| formula | symmetry | case | method | remark | average volume per atom [A^3/atom] | experimental value |
|---|---|---|---|---|---|---|
| Zr2SSe3 | P3m1 | - | rev-vdW-DF2 | - | 24.4 | - |
| YIn5N6 | P2/m, No. 10 | - | PET-OMAD-S (machine-learned potential) | - | 12.9 | - |
| InGaP2 | P3m1, No. 156 | - | PBEsol | - | 22.7 | - |
| MgCo6Si4Ge2 | P3m1, No. 156 | biaxially strained by -2% in the (0001) plane | SevenNet-l3i5 (machine-learned potential) | - | 12.0 | - |
| Ga3AlP4 | R3m, No. 160 | - | PET-OMAD-S (machine-learned potential) | - | 20.2 | - |
| lithium niobate | C2/m, No. 12 | biaxially strained by +1% in the (001) plane | PBEsol | - | 12.2 | unstrained LiNbO3 (R3c): volume = 10.61 Å³/atom (293 K, diffraction) |
| tin | Pm-3m, No. 221 | - | r2SCAN | - | 28.6 | Sn (I41/amd): volume = 27.06 Å³/atom (298 K, diffraction) |
| BeZn2SSe2 | P3m1, No. 156 | - | PBEsol | - | 19.6 | - |
| Sr3Ti2SnO9 | P4/mmm, No. 123 | -0.8% [001] uniaxial strain | MACE-MPA-0 (machine-learned potential) | - | 12.7 | - |
| Hf5C2N3 | R-3m, No. 166 | biaxially strained by -4.5% in the (0001) plane | SevenNet-l3i5 (machine-learned potential) | - | 11.4 | - |
| GeSiO4 | I-4, No. 82 | biaxially strained by +1.2% in the (110) plane | PET-OMat-S (machine-learned potential) | - | 16.2 | - |
| HfWTi2Si4 | Pm, No. 6 | +1.6% [100] uniaxial strain | PET-MAD-S 1.6 (machine-learned potential) | - | 15.1 | - |
| TiO2(B) | C2/m | +1.5% biaxial strain in the (100) plane | GFN1-xTB (tight binding) | - | 10.8 | unstrained TiO2 (P42/mnm): volume = 10.39 Å³/atom (300 K, diffraction) |
| In2AlAs3 | P3m1, No. 156 | - | LDA | - | 25.5 | - |
| zinc-blende InSb | F-43m | +1% biaxial strain in the (001) plane | PBEsol | - | 35.0 | unstrained InSb (F-43m): volume = 33.85 Å³/atom (diffraction) |
| AuTlO2 | R-3m | - | PET-OMat-S (machine-learned potential) | - | 15.1 | - |
| TiPt3Si3Ge | Pm, No. 6 | -1% [010] uniaxial strain | PBE | - | 15.9 | - |
| MgZnO2 | C2/m | - | SevenNet-l3i5 (machine-learned potential) | - | 12.9 | - |
| HfZrO4 | Cmmm | at 4 GPa | PBEsol | - | 12.3 | - |
| W4S3Se5 | Cm, No. 8 | ordered Cm structure with 50% unlike-atom pairs | PBE+D3(BJ) | - | 19.0 | - |
| Mg6Sb3As | R-3m, No. 166 | pressure: 2 GPa | r2SCAN | - | 26.3 | - |
| Cd3Cu3P4 | P-42m, No. 111 | pressure: 8 GPa | PET-OMAD-S (machine-learned potential) | - | 17.3 | - |
| rhombohedral perovskite BiAlO3 | - | - | PBE | - | 11.4 | - |
| Ca2Cr2O5 | Pbam | +1% biaxial strain in the (001) plane | r2SCAN | not the ground state | 11.8 | - |
| Na2ZrWS4 | P-6m2, No. 187 | biaxially strained by +0.5% in the (11-20) plane | PET-OMAD-S (machine-learned potential) | - | 18.2 | - |
| NdS | Fm-3m | - | PBEsol+U | - | 22.8 | volume = 22.92 Å³/atom (diffraction) |
| GaHfAs2F | P-6m2, No. 187 | - | r²SCAN+rVV10 | - | 20.2 | - |
| ZnSnCl6 | R-3 | - | PBE | - | 24.5 | - |
| θ-CuGa2 | P4/mmm, No. 123 | biaxially strained by -1.5% in the (001) plane | vdW-DF-cx | - | 15.1 | unstrained CuGa2 (P4/mmm): volume = 15.59 Å³/atom (diffraction) |
| W2MoCo | Fm-3m | - | PBEsol | - | 14.3 | - |
| YAl3N4 | Pm-3m, No. 221 | - | PET-OMAD-S (machine-learned potential) | - | 10.3 | - |
| In2AlPSb2 | Cm, No. 8 | biaxially strained by +0.8% in the (001) plane | PBE | - | 30.7 | - |